At the SevenNet-l3i5 (machine-learned potential) level, tetragonal GeLuNbO8Si (I-4m2) shows an elastic constant C44 of 81.17 GPa, a Poisson's ratio (Hill average) of 0.316, a longitudinal speed of sound in a polycrystal of 7.321 km/s, a transverse speed of sound in a polycrystal of 3.796 km/s and an elastic Debye temperature of 559.5 K. At the GGA-PBEsol level, stibiocolumbite (NbO4Sb) ((001) biaxial strain, ε = -0.5%) shows a computed band gap of 2.59 eV. As measured, unstrained NbO4Sb (Pna21) has a band gap of 3.1 eV (powder, diffuse reflectance). At the PBE+D3(BJ) level, monoclinic S4SnV (P2/m) (in the VSnSe4 lattice) shows a mean distance to the nearest neighbour of 2.452 Å and a mean distance from the S site to its 3 nearest neighbours of 2.528 Å. According to rSCAN, L12 PtNi3 (Pm-3m) (on the lattice of MnNi3) has a computed band gap of 0.00 eV. At the revPBE level, half-Heusler BiNiY (F-43m) shows a volume of 23.0 Å³ per atom. According to r2SCAN meta-GGA, Mo (Fm-3m) has a density of states within about 0.2 eV of the Fermi level of 1.168 states/eV per atom and a mean Fermi velocity of 5.582 10⁵ m/s. At the PBE+D3(BJ) level, α-Sn (Fd-3m) (+1% biaxial strain in the (001) plane, other dimensions held) shows a density of states within about 0.2 eV of the Fermi level of 0.074 states/eV per atom, an energy relative to the unstrained cell of 1.813 meV/atom and a mean in-plane stress, positive in tension of 0.770 GPa. At the r2SCAN meta-GGA level, an isolated sheet of bismuth(III) chloride (BiCl3) shows an ionization energy of 8.03 eV. According to PET-MAD-S 1.6 (machine-learned potential), tetragonal Br3Cl3Cs2Pb2 (P-4m2) ((001) biaxial strain, ε = +2%) has a volume of 40.6 Å³ per atom. According to SevenNet-0 (machine-learned potential), tetragonal AlRu2Ti (P4/mmm) (+3% axial strain in the [001] direction) has a volume of 14.3 Å³ per atom. According to HSE03, trigonal GaIn3Se2Te2 (P3m1) has a computed band gap of 0.67 eV. At the PET-OMat-S (machine-learned potential) level, GeSi5N8 (Pm) (+2% uniaxial strain along [010]) shows an energy relative to the unstrained cell of 5.854 meV/atom and a uniaxial stress, positive in tension of 8.493 GPa.